Computed values

| Formula | Symmetry | Case | Method | Remark | Result | experimental value |
|---|---|---|---|---|---|---|
| Ti<sub>2</sub>FeIr<sub>2</sub>PdAl<sub>2</sub> | P-4m2, no. 115 | - | HSE12s | doubtful | V/N 14.2 A^3/atom | - |
| GePb<sub>2</sub>Te<sub>3</sub> | P-3m1, no. 164 | at 4 GPa | GGA-PBEsol | without LO-TO splitting | highest optical phonon frequency at Γ 155 cm⁻¹ | - |
| SrOCl | C2/m, no. 12 | constrained to the CaOCl lattice | HSE06+D3 | - | average nearest-neighbor distance 2.242 Å; mean Sr-site bond distance (CN = 7) 2.630 Å | - |
| Sr3Zn3BiAs2H3 | R3 | at 7.5 GPa | PBEsol+U | - | V/N 16.9 A^3/atom | - |
| Mg<sub>2</sub>RhAl<sub>3</sub> | R-3m, no. 166 | - | GGA-PBEsol | - | formation energy per atom -0.41 eV/atom | - |
| tetragonal BeAg2SiSe4 | I-4 | - | GGA-PBEsol | doubtful | mean high-frequency relative permittivity 8.297; orientationally averaged refractive index in the long-wavelength limit 2.881 | - |
| Cd<sub>3</sub>Mg<sub>2</sub>SSe<sub>4</sub> | R3m, no. 160 | - | HISS | - | V/N 26.9 A^3/atom | - |
| Mg<sub>3</sub>CdS<sub>4</sub> | P-43m, no. 215 | - | DFT-LDA | - | computed direct gap E<sub>g</sub>,dir 2.447 eV | - |
| TiSnO<sub>4</sub> | I-4m2, no. 119 | ε<sub>biax</sub> = +3% in the (001) plane | PET-OMAD-S+D3(BJ) (machine-learned potential) | - | V/N 12.7 A^3/atom | - |
| GaAl3Sb3As | Pmm2 | - | HSE06 hybrid DFT | doubtful | electron effective mass 0.17 m0 | - |
| Mg<sub>2</sub>LaYSc<sub>2</sub>Pt<sub>4</sub> | C222, no. 21 | - | PET-MAD-S 1.6 (machine-learned potential) | - | VRH shear modulus G 17.51 GPa; E<sub>Hill</sub> 49.41 GPa; highest Γ-point phonon frequency of the simulation cell 342.2 cm⁻¹; formation energy referenced to the I-4m2 phases of MgLaScPt<sub>2</sub> and MgYScPt<sub>2</sub> 1.111 meV per atom; ν<sub>VRH</sub> 0.411; longitudinal wave velocity of the polycrystalline aggregate 3.592 km s⁻¹ | - |
| zinc-blende AlP | F-43m | -3% biaxial strain in the (111) plane | WC | - | computed direct gap E<sub>g</sub>,dir 2.995 eV | unstrained AlP (F-43m): smallest direct gap 3.6 eV (298 K, at zone centre) |
| MnMoAl | P4/nmm | - | HSE12 | - | average DOS within approximately ±0.2 eV of the Fermi level 0.516 states/eV per atom; VRH shear modulus G 99.55 GPa; E<sub>Hill</sub> 252.9 GPa; elastic constant C<sub>11</sub> 350.9 GPa; elastic constant C<sub>12</sub> 52.80 GPa; elastic constant C<sub>13</sub> 141.9 GPa | - |
| monoclinic cobalt diarsenide | - | uniaxial [010] strain of -1% | PET-OMat-S (machine-learned potential) | - | mean phonon thermal conductivity κ<sub>ph</sub> at a temperature of 300 K 20.34 W/m-K; lattice thermal conductivity (κ<sub>xx</sub> + κ<sub>yy</sub> + κ<sub>zz</sub>)/3 at 300 K with one isotope per element 20.34 W/m-K | unstrained CoAs2 (P21/c): thermal conductivity 11.7 W/(m K) (polycrystal, 300 K, total thermal conductivity) |
| Y<sub>3</sub>IrNi<sub>2</sub> | P4/mmm, no. 123 | - | optB86b-vdW | doubtful | average DOS within approximately ±0.2 eV of the Fermi level 0.599 states/eV per atom | - |
| SrCaSnO<sub>4</sub> | Pmc2<sub>1</sub>, no. 26 | - | MACE-MPA-0 (machine-learned potential) | - | polycrystalline transverse sound velocity 3.216 km s⁻¹; θ<sub>D</sub> from elastic constants 439.0 K | - |